DFT results

Formula & Symmetry & Case & Theory & Remark & Top optical phonon [cm⁻¹] & experiment \\
\hline
ordered In₂S₁.₅Se₁.₅ & R32, rhombohedral & -3.6% (101̄0) biaxial strain, out-of-plane dimension fixed & PET-MAD-S 1.6 (machine-learned potential) & without LO-TO splitting & 337 & - \\
AgF & Pm3̄m, cubic & - & PBEsol & without LO-TO splitting & 155 & AgF (NaCl structure, Fm-3m): zone-centre TO phonon 5.1 THz, or 170 cm⁻¹ \\
NiBr₂ & R3̄m, rhombohedral & +1.6% (0001) biaxial strain & CHGNet 0.3.0+D3(BJ) (machine-learned potential) & without LO-TO splitting & 148 & - \\
ordered YGa₀.₅Al₀.₅N₂ & P3m1, trigonal & under 3 GPa & PBE & without LO-TO splitting & 762 & - \\
Bi₂Th & P4/nmm, tetragonal & under 4 GPa & PBEsol & without LO-TO splitting & 131 & - \\
Ir₂Zr & Fd3̄m, cubic & - & PET-OMAD-S (machine-learned potential) & without LO-TO splitting & 265 & - \\
InB₇P₅As₃ & Cm, monoclinic & - & PET-OMAD-S (machine-learned potential) & without LO-TO splitting & 774 & - \\
ZnSiN₂ & P3m1, trigonal & +0.75% (0001) biaxial strain & PBEsol & without LO-TO splitting & 994 & - \\
CdZnTe2 & P3m1 & -0.75% biaxial strain in the (0001) plane & PBE & without LO-TO splitting & 165 & - \\
AuInSb₂ & P4̄m2, tetragonal & - & LDA & without LO-TO splitting & 182 & - \\
hcp Sc & P63/mmc & at 4.5 GPa & PET-OMat-S (machine-learned potential) & without LO-TO splitting & 254 & Sc (P63/mmc) at ambient pressure: highest zone-centre phonon 230.5 cm⁻¹ (inelastic neutron scattering) \\
MgCaNF & I4̄m2, tetragonal & - & PET-MAD-S 1.6 (machine-learned potential) & without LO-TO splitting & 550 & - \\